Calculated properties

## O6Pb2SnTi in P4/mmm
HSE03 results
calculated VBM–CBM gap: 2.82 eV

## InGaAl2Sb4 in Pmm2
MACE-MPA-0+D3(BJ) (machine-learned potential) results
polycrystalline shear modulus in the Voigt-Reuss-Hill approximation: 23.11 GPa
E_Hill: 60.73 GPa

## MnSe in P63/mmc, +1.2% biaxial strain in the (11-20) plane
PBEsol results
remark: not the ground state
cell length a: 3.790 Å
c-axis lattice parameter: 5.737 Å
calculated density: 6.292 g/cc
average distance from each atom to its closest neighbor: 2.601 Å
minimum first-shell coordination distance d_min of Se: 2.601 Å
first-shell Se bond distance (max.): 2.621 Å
lab value: unstrained MnSe (Fm-3m): density = 5.45 g/cm³; unstrained MnSe (NiAs type, P63/mmc): a = 3.87, c = 6.3 Å (powder, 4.2 K, neutron diffraction)

## CHf2N3Ti2 in R-3m
PBE results
electronic DOS in a window of about ±0.2 eV centered on the Fermi energy: 0.323 states/eV per atom

## Mo2Se3Te in P3m1, +2.4% biaxial strain in the (0001) plane, other dimensions held
LDA results
remark: doubtful: the gap is so narrow that the bands may be crossed or inverted
calculated VBM–CBM gap: 0.13 eV
lab value: Mo2Se3Te (alloy, P63/mmc): optical gap = 1.42 eV (1 layer, photoluminescence peak)

## In2O in Pn-3m
PBE results
V/N: 22.4 Å³ per atom

## AgCl2Li in Pmn2_1
SevenNet-0 (machine-learned potential) results
bulk modulus: 25 GPa

## Cl6IrRu, atomically thin sheet
LDA (VWN) results
magnetization M: 0.12 μ_B/atom

## Hg3SeTe2 in P3m1
PET-OMAD-S (machine-learned potential) results
formation energy from the elements: -0.15 eV atom⁻¹

## Ti3Mo3Si4 in Amm2
PET-MAD-S 1.6 (machine-learned potential) results
bulk modulus: 178 GPa

## zinc-blende GeSi in F-43m, at 4 GPa
PBE results
calculated E_g (direct): 1.793 eV

## SrTi3O6 in P4/mmm
LDA results
remark: doubtful: it includes the strain energy of another functional's geometry
formation energy from the elements: -3.04 eV atom⁻¹

## C2K2Pt in P-3m1, -2% biaxial strain in the (0001) plane
PBEsol results
remark: doubtful: the differences between the cells may be largely numerical noise or rounding
average electron effective mass: 0.24 m_e

## AlCaF6Li in P312
vdW-DF2 results
remark: doubtful: it includes the strain energy of another functional's geometry
ΔE relative to the P-31c configuration: 1.337 meV per atom

## Cd2STe in R3m
PBE results
bulk modulus: 41 GPa

## CsCl-type RuSc
PET-OMAD-S (machine-learned potential) results
polycrystalline P-wave velocity: 5.190 km s⁻¹
transverse acoustic velocity v_T in polycrystalline form: 2.525 km s⁻¹
Debye temperature from elastic constants: 336.3 K